When dwornikite (NiSO4·H2O) is calculated with HSEsol, the c33 is 102 GPa, the c44 is 38.4 GPa and the c66 is 33.8 GPa.

As measured, Bi12GeO20 (I23) has a C44 of 25.5 GPa (single crystal, constant electric field). We ran RPBE on Bi12GeO20 [I23] and found that its c33 is 78.4 GPa, its c44 is 10.5 GPa and its c66 is 10.5 GPa.

We ran revPBE+D3 on titanium tin carbide MAX phase [P6_3/mmc] and found that its c33 is 300 GPa, its c44 is 120 GPa and its c66 is 105 GPa.

We ran r2SCAN0 on orthorhombic lanthanum gallate [Pnma] and found that its c33 is 363 GPa, its c44 is 115 GPa and its c66 is 98.2 GPa.

We ran r2SCAN meta-GGA on niobium tin carbide MAX phase and found that its c33 is 267 GPa, its c44 is 105 GPa and its c66 is 79.0 GPa.

We ran HSEsol on alpha-antimony(III) telluride and found that its c33 is 32.1 GPa, its c44 is 19.2 GPa and its c66 is 30.1 GPa.

We ran rVV10 on Hf2SnC MAX phase [P63/mmc] and found that its c33 is 240 GPa, its c44 is 93.6 GPa and its c66 is 85.0 GPa.

Measurements on DyVO4 (I41/amd) find a C66 of 15 GPa. When zircon dysprosium vanadate is calculated with HSEsol, the c33 is 353 GPa, the c44 is 51.6 GPa and the c66 is 18.3 GPa.

Experiment gives SrF2 (Fm-3m) a C44 of 31.7 GPa (single crystal). When strontiofluorite (strontium fluoride) is calculated with r2SCANh, the c33 is 129 GPa, the c44 is 33.3 GPa and the c66 is 33.3 GPa.

When CdSiP2 [I-42d] is calculated with optB86b-vdW, the c33 is 103 GPa, the c44 is 52.8 GPa and the c66 is 49.9 GPa.

Experimentally, Hf (P63/mmc) has a C33 of 196.9 GPa (hcp, single crystal, 298 K, contains 4.1 mass% Zr), a C44 of 55.7 GPa (hcp, 298 K) and a C66 of 57.2 GPa (hcp, single crystal, 73 K, contains 4.1 mass% Zr). When hcp hafnium is calculated with vdW-DF3-opt2, the c33 is 203 GPa, the c44 is 50.3 GPa and the c66 is 56.5 GPa.

We ran optB86b-vdW on Zr3Al [Pm-3m] and found that its c33 is 153 GPa, its c44 is 77.1 GPa and its c66 is 77.1 GPa.